With DFT (r2SCAN), we obtain for FeCoAs (Pnma, no. 62) a formation energy per atom of -0.03 eV atom⁻¹.
With DFT-PBEsol, we obtain for Rb<sub>4</sub>Au<sub>5</sub> (R-3m, no. 166) a formation energy per atom of -0.20 eV atom⁻¹.
Calculations on LiNb<sub>2</sub>N<sub>4</sub> (Pmm2, no. 25) with DFT (r2SCAN) yield a formation energy per atom of -0.73 eV atom⁻¹.
With DFT (r2SCAN), we obtain for YNi6B4 (P-6m2) a formation energy per atom of -0.34 eV atom⁻¹.
Calculations on covellite CuS (P63/mmc) with DFT-PBE yield a formation energy per atom of -0.20 eV atom⁻¹. When it is measured, the formation enthalpy is -0.275 eV/atom (298 K).
With r²SCAN+U, we obtain for Na<sub>2</sub>CuFe<sub>2</sub>O<sub>6</sub> (C2, no. 5) a formation energy per atom of -1.42 eV atom⁻¹.
Calculations on Pt6Si2B (P-62m) with DFT (r2SCAN) yield a formation energy per atom of -0.41 eV atom⁻¹.
Calculations on Mg<sub>3</sub>FeO<sub>4</sub> (P-1, no. 2) with r²SCAN+U yield a formation energy per atom of -2.63 eV atom⁻¹.
Calculations on Pt<sub>2</sub>TeCl<sub>2</sub> (Imm2, no. 44) with rev-vdW-DF2 yield a formation energy per atom of -0.34 eV atom⁻¹.
With DFT (r2SCAN), we obtain for Cu<sub>3</sub>Ge<sub>3</sub>Si<sub>5</sub>As<sub>9</sub> (Pmm2, no. 25) a formation energy per atom of -0.07 eV atom⁻¹.
With r²SCAN+U, we obtain for A-site-ordered perovskite YCu<sub>3</sub>Fe<sub>4</sub>O<sub>12</sub> a formation energy per atom of -1.61 eV atom⁻¹.
With DFT-PBE, we obtain for Sr<sub>2</sub>MgBi<sub>2</sub> (Cmc2<sub>1</sub>, no. 36) a formation energy per atom of -0.79 eV atom⁻¹.
Calculations on C14 HfFe<sub>2</sub> (P6<sub>3</sub>/mmc, no. 194) with DFT-PBE yield a formation energy per atom of -0.33 eV atom⁻¹.
Calculations on MgFe<sub>4</sub>Al<sub>8</sub> (I4/mmm, no. 139) with DFT (r2SCAN) yield a formation energy per atom of -0.22 eV atom⁻¹.
With DFT (r2SCAN), we obtain for LiV<sub>3</sub>(BO<sub>3</sub>)<sub>2</sub>(CO<sub>3</sub>)<sub>2</sub> (P-1, no. 2) a formation energy per atom of -2.26 eV atom⁻¹.
Calculations on tetragonal SrHfO<sub>3</sub> (I4/mcm, no. 140) with DFT-PBE yield a formation energy per atom of -3.32 eV atom⁻¹. Experimentally, SrHfO3 (Pnma) has a formation enthalpy of -1784 kJ/mol, or -3.697 eV/atom (298 K, Kubaschewski's thermochemical tables).
Calculations on LiSc<sub>3</sub>C<sub>4</sub> (Immm, no. 71) with DFT (r2SCAN) yield a formation energy per atom of -0.47 eV atom⁻¹.
With DFT (r2SCAN), we obtain for Cr<sub>2</sub>Se<sub>2</sub>Br (Pnma, no. 62) a formation energy per atom of -0.83 eV atom⁻¹.
With HSEsol, we obtain for BaHgO2 (Pnnm) a formation energy per atom of -1.62 eV atom⁻¹.
Calculations on Ta<sub>2</sub>WCo<sub>2</sub>B<sub>4</sub> (C2/m, no. 12) with DFT-PBE yield a formation energy per atom of -0.57 eV atom⁻¹.
Calculations on NdMnGe (P4/nmm, no. 129) with DFT (r2SCAN) yield a formation energy per atom of -0.69 eV atom⁻¹.
Calculations on CaCoIr<sub>2</sub>B<sub>2</sub> (Cmmm, no. 65) with DFT (r2SCAN) yield a formation energy per atom of -0.53 eV atom⁻¹.
With r²SCAN+rVV10, we obtain for NbVS4 (Pm) a formation energy per atom of -1.13 eV atom⁻¹.
With DFT-PBE, we obtain for TbRu₃B₂ (#191) a formation energy per atom of -0.46 eV atom⁻¹.
Calculations on MoBrF<sub>2</sub> (Immm, no. 71) with r²SCAN+rVV10 yield a formation energy per atom of -1.99 eV atom⁻¹.
Calculations on Ti4ReOs2Pt (I4/mmm) with DFT-PBE yield a formation energy per atom of -0.67 eV atom⁻¹.
Calculations on BaPtHg (Pnma) with DFT (r2SCAN) yield a formation energy per atom of -0.73 eV atom⁻¹.
With DFT (r2SCAN), we obtain for Lu<sub>2</sub>Sc<sub>3</sub>Cu<sub>5</sub>Ge<sub>5</sub> (R3m, no. 160) a formation energy per atom of -0.68 eV atom⁻¹.
Calculations on Mg<sub>2</sub>ZnF<sub>6</sub> (P4<sub>2</sub>/mnm, no. 136) with DFT (r2SCAN) yield a formation energy per atom of -3.42 eV atom⁻¹.
Calculations on TiNb2GaC2 (P63/mmc) with DFT (r2SCAN) yield a formation energy per atom of -0.76 eV atom⁻¹.
With r²SCAN+U, we obtain for Rb2NaVF6 (Fm-3m) a formation energy per atom of -3.20 eV atom⁻¹.
With r²SCAN+rVV10, we obtain for CsIrSe<sub>2</sub> (R-3m, no. 166) a formation energy per atom of -0.74 eV atom⁻¹.